AgCu9(110) surface (Pmmm), t_film = 6.3 Å by r²SCAN => average nearest-neighbor distance 2.514 Å, slab thickness between the outermost nuclei 4.594 Å, smallest interatomic separation 2.494 Å
Pb7S5Se2 (C2/m) by HSE => computed maximum gap around the Fermi energy 0.850 eV, computed E_LUMO − E_HOMO 0.850 eV
MnFeAl2, (110) slab, approximately 8 Å thick, with Co on the outermost Fe sites by GGA-PBEsol => average nearest-neighbor distance 2.459 Å, vertical distance between the top and bottom atoms 6.531 Å, substituent–host NN distance in the slab 2.408 Å
InGa5TeSe5, neutral Ga vacancy (site 4 of 5) in a sheet, 36-atom cell by HSE => computed maximum gap around the Fermi energy 1.850 eV, total spin magnetic moment of the cell 1 μB, largest local spin magnetic moment μ_spin 0.325 μB
Ta2WMo8 (C2/m), (001) surface, 13.6 Å film by PET-OMat-S (machine-learned potential) => surface energy 3.17 J/m²
hexagonal La2O3 by r²SCAN => unit-cell edge length a 3.936 Å, c 6.125 Å [measured: a = 3.937, c = 6.132 Å (P-3m1 lanthanum oxide, powder XRD)]
PtNi3Ge2 (P4mm), Pb substituting for Ge (next to 5 Ni and 4 Pt), 1 in 8 by GAM (remark: doubtful: it includes the strain energy of another functional's geometry) => ΔE_sub 2.34 eV
Rh3In4 (R-3m), neutral vacant indium site (7-fold site), 28-atom supercell, Rh-rich conditions by GGA-PBEsol => defect formation enthalpy ΔH_f 2.13 eV
Nb3Mo4 (R-3), tantalum incorporated on the niobium sublattice, with 16.7% tantalum by r²SCAN => N(E) within ~0.4 eV of E_F 0.596 states/eV per atom
Zr6In2N (Fm-3m), phosphorus incorporated on the nitrogen sublattice, site fraction 1/4 by r²SCAN => ΔE_sub 1.33 eV
Y8CTe4Se3 (R-3m), neutral vacant yttrium site (13-fold site), calculated in a cell of 32 atoms by HSE12s => N(E) within ~0.4 eV of E_F 0.284 states/eV per atom
ZnSiO3 (Ibam), bismuth incorporated on the silicon sublattice, site fraction 1/8 by GGA-PBEsol => computed maximum gap around the Fermi energy 2.799 eV, computed E_LUMO − E_HOMO 0.335 eV
Mo2VReS8 (Cm), antimony incorporated on the sulfur sublattice (site 6 of 8), site fraction 1/16 by r2SCAN+rVV10 => N(E) within ~0.4 eV of E_F 0.262 states/eV per atom
Y3Sb2Te(10-10) surface (P-3m1), t_film = 11.2 Å by GGA-PBEsol => surface energy 1.48 J/m²
Cu8Si(100) surface (I4/mmm), t_film = 7.5 Å by r²SCAN => WF 4.45 eV
ordered Sn0.5Ge0.0625Si0.4375 (P-4) by SCAN => computed maximum gap around the Fermi energy 0.287 eV, computed E_LUMO − E_HOMO 0.287 eV
Co7Ni5 (Pmm2), neutral vacant cobalt site (site 5 of 5), 36-atom supercell, Co-rich conditions by r²SCAN => defect formation enthalpy ΔH_f 1.64 eV
YLuS3 (Cmcm) by PET-OMat-S (machine-learned potential) => formation energy per atom -2.08 eV/atom
Sc4Ni5Zn (P4/mmm), neutral vacant zinc site, calculated in a cell of 40 atoms by r²SCAN => N(E) within ~0.4 eV of E_F 0.623 states/eV per atom
As (P21/c) by r2SCAN+rVV10 => mean atomic volume 23.6 Å³/atom [measured: As (R-3m): volume = 21.52 Å³/atom (299 K, diffraction)]
MnFe4PtNi4 (P4mm) by GGA-PBEsol (remark: without LO-TO splitting) => top zone-centre optical mode 294 cm⁻¹
ordered MnAs0.5Sb0.5 (P-6m2) by GGA-PBEsol => magnetic moment per atom 1.36 μB per atom
La4Ni3O8 (I4/mmm), V substituting for Ni (site 1 of 2), 1 in 6 by r²SCAN (remark: doubtful: two programs disagree under PBEsol) => largest local spin magnetic moment μ_spin 1.688 μB
rock-salt YN (Fm-3m), strontium incorporated on the yttrium sublattice, site fraction 1/27 by r²SCAN => ΔE_sub 3.76 eV
RaCa2As2(10-11) surface (P-3m1), t_film = 11.2 Å by r²SCAN => CBM depth below vacuum 1.55 eV
Nb2Ta2VAl (C2/m) by RPA@r2SCAN => energy relative to the composition-weighted average of Nb2V3Al and Nb2Ta3Al in their R-3m forms -6.922 meV per atom
AgPd11Cu4B2 (Pm), two widely spaced dopants by r2SCAN+rVV10 (remark: doubtful: the cells may differ in a second way, such as a distortion that only some of them made, so their differences needn't come from the stated change) => N(E) within ~0.4 eV of E_F 0.398 states/eV per atom, E(pair) − E(isolated defects) -0.051 eV
LiCrBr4, neutral vacant chromium site in a sheet, calculated in a cell of 36 atoms by r²SCAN => vertical distance between the top and bottom atoms 3.017 Å, mean outward displacement of first-shell atoms from the defect site 0.097 Å, greatest distance moved by any host atom 0.200 Å
TaCu3Zn2 (P4/mmm), Hf substituting for Ta, 1 in 4 by vdW-DF3-opt2 => N(E) within ~0.4 eV of E_F 0.437 states/eV per atom
ZnHfN2 (I-42d) by HSE => electron band mass 0.59 m₀
SrMg3La2(110) surface (P4/mmm), t_film = 8.4 Å by r²SCAN (remark: doubtful) => N(E) within ~0.2 eV of E_F 1.143 states/eV per atom
CrAlF6 (R-3) by HSE => largest local spin magnetic moment μ_spin 2.580 μB